| Formula | Space group | System | expt. | Functional | Remark | Result |
|---|---|---|---|---|---|---|
| BaPbAs | P2_1/m | - | - | DFT-LDA | doubtful: it includes the strain energy of another functional's geometry | E_f -0.62 eV atom⁻¹ |
| C18H10Cl2O2S2 | P-1 | at 1 GPa | - | rVV10 | doubtful | CBM effective mass 4.70 m0 |
| C2H8ClNOGe | P-1 | - | - | rev-vdW-DF2 | doubtful | directional harmonic mean hole mass ⟨1/m_h*⟩⁻¹ 5.927 m0 |
| scheelite-type NaO4I | I41/a | +0.5% biaxial strain in the (001) plane | unstrained NaO4I (I41/a): volume = 14.18 Å³/atom (diffraction) | DFT-LDA | - | V/N 13.1 Å³/atom |
| Pt2CoPdNi4Si4 | Amm2 | - | - | r2SCAN meta-GGA | - | V/N 12.2 Å³/atom |
| Pd10InHgSe2 | I4/mmm | -2% biaxial strain in the (001) plane | - | DFT (PBEsol) | - | density of states within about 0.4 eV of the Fermi energy 0.350 states/eV per atom; strain energy 5.818 meV per atom; mean in-plane stress σ_∥ (positive = tensile) -3.163 GPa |
| BeZnGe2N4 | I-42m | - | - | HSE06 hybrid DFT | - | V/N 10.1 Å³/atom |
| cubic LaFeO3 | Pm-3m | - | LaFeO3 (orthorhombic perovskite, Pnma): ordered moment = 4.6 μB (for Fe) | HSE06 hybrid DFT | - | maximum local spin moment 4.157 μB |